## TaHf2LaO8 (#82)
r²SCAN results
remark: doubtful
hole mass (harmonic mean over directions): 2.196 m_e

## MgGeO3 (magnesium metagermanate) (#155), at 8 GPa
GGA-PBE results
volume: 9.6 Å³/atom
experiment: MgGeO3 (C2/c) at ambient pressure: volume 10.88 Å³/atom (293 K, diffraction)

## CO2 (carbon dioxide) (#122)
r2SCAN+D3(BJ)-ATM results
static dielectric constant: 6.1
experiment: CO2 (Pa-3): static permittivity 2.12 (polycrystal, 96% dense, time-domain reflectometry)

## TlPbI3 (thallium lead triiodide) (#63), strained +4.5% in shear between [001] and [100]
PET-MAD-S 1.6 (machine-learned potential) results
energy relative to the unstrained cell: 1.818 meV/atom
shear stress: 0.305 GPa

## NbNiSi (F-43m), at 6 GPa
WC results
calculated band gap: 0.00 eV

## W2V2S5Te3 (Cm), +1.2% biaxial strain in the (100) plane
rev-vdW-DF2 results
density of states within about 0.4 eV of the Fermi level: 0.437 states/eV per atom

## Zn3GeO4 (R3m)
GGA-PBE results
remark: doubtful: the gap is so narrow that the bands may be inverted
hole mass (harmonic mean over directions): 3.277 m_e

## Cd3Ca2As3 (#99)
GGA-PBEsol results
remark: doubtful
density of states within about 0.2 eV of the Fermi level: 0.359 states/eV per atom

## HfSi (Cmmm), started as Cmmm
GGA-PBE results
formation energy: -0.46 eV/atom
experiment: HfSi (Pnma): formation enthalpy -142 kJ/mol (298 K)

## antiperovskite GaCr3N (#221), +2% (001) biaxial strain
LDA (VWN) results
density of states within about 0.2 eV of the Fermi level: 1.043 states/eV per atom

## half-Heusler MnNiSb, at 5 GPa
GGA-PBE results
net magnetic moment: 1.33 μB/atom
experiment: MnNiSb (C1_b half-Heusler, F-43m) at ambient pressure: saturation moment per atom 1.33 μB

## TiZrHf2N4 (#25)
r²SCAN results
remark: doubtful: it includes the strain energy of another functional's geometry
formation energy: -1.97 eV/atom

## BaLiAs (#187)
GGA-PBEsol results
volume: 26.4 Å³/atom

## cubic barium lead oxide (#221)
DFT-LDA results
remark: doubtful: it includes the strain energy of another functional's geometry
formation energy: -1.97 eV/atom

## beta-LAH, under uniaxial strain of -1% in the [001] direction
PET-OMAD-S+D3(BJ) (machine-learned potential) results
energy relative to the unstrained cell: 0.147 meV/atom
uniaxial stress, positive in tension: -0.599 GPa

## AlY2InN4 (#156), +1% (0001) biaxial strain
DFT-LDA results
calculated band gap: 1.11 eV

## W2CdMgO8 (#3)
PET-OMat-S (machine-learned potential) results
remark: without LO-TO splitting
highest zone-center phonon frequency: 846 cm-1

## NbGaS2Se2 (#10), keeping the GaVS2Se2 lattice
GGA-PBEsol results
density of states within about 0.2 eV of the Fermi level: 0.321 states/eV per atom

## AgInBi (Imm2), -2% uniaxial strain along [010]
GGA-PBE results
density of states within about 0.2 eV of the Fermi level: 0.441 states/eV per atom
mean Fermi velocity: 9.206 10⁵ m/s

## W7Re (P-4m2)
PET-MAD-S 1.6 (machine-learned potential) results
remark: without LO-TO splitting
highest zone-center phonon frequency: 234 cm-1

## HfTi7Si8 (Fmmm), +1% biaxial strain in the (100) plane
r²SCAN results
lattice constant a: 7.295 Å
lattice constant b: 8.605 Å
lattice constant c: 15.29 Å
density: 5.108 g/cm³
mean distance to the nearest neighbour: 2.625 Å
shortest distance from Ti to its first shell of neighbours: 2.592 Å

## brannerite-type ZnV2O6 (C2/m), at 4 GPa
HSE results
calculated band gap: 3.47 eV
experiment: ZnV2O6 (C2/m) at ambient pressure: band gap 2.09 eV (powder, diffuse reflectance)

## ordered In0.5Ga0.5Sb (#156), +2% biaxial (0001) strain at constant perpendicular cell length
WC results
lowest optical phonon at the zone centre (negative if imaginary): 33.91 cm⁻¹

## TaC (tantalum(IV) carbide) (#194)
PET-OMat-S (machine-learned potential) results
volume: 13.2 Å³/atom
experiment: TaC (Fm-3m): volume 11.04 Å³/atom (diffraction)

## WSSe, sheet, -0.8% biaxial strain in its plane
PBE0@PBE results
calculated smallest direct gap: 3.154 eV

## SiPN3 (#38)
PET-OMat-S (machine-learned potential) results
formation energy: -0.68 eV/atom

## Al2Ga3InN6 (#8)
PET-OMat-S (machine-learned potential) results
remark: without LO-TO splitting
highest zone-center phonon frequency: 752 cm-1

## Hf2CN (#10)
TPSS results
remark: doubtful: it includes the strain energy of another functional's geometry
energy relative to the Pm order: -6.317 meV/atom

## NbHfC2 (#166)
MACE-MPA-0 (machine-learned potential) results
formation energy: -0.82 eV/atom

## Ta2NiS4, two-dimensional structure, keeping the LiTa2S4 lattice
GGA-PBEsol results
mean distance to the nearest neighbour: 2.411 Å
height between the outermost atoms: 8.881 Å
mean distance from the Ni site to its 6 nearest neighbours: 2.339 Å

## NbZnLi2O4 (#187), keeping the Li2ZnVO4 lattice
GGA-PBE results
remark: doubtful
density of states within about 0.2 eV of the Fermi level: 0.049 states/eV per atom

## CoSr2F6 (#64)
PBE+U results
largest spin moment on one atom: 2.790 μB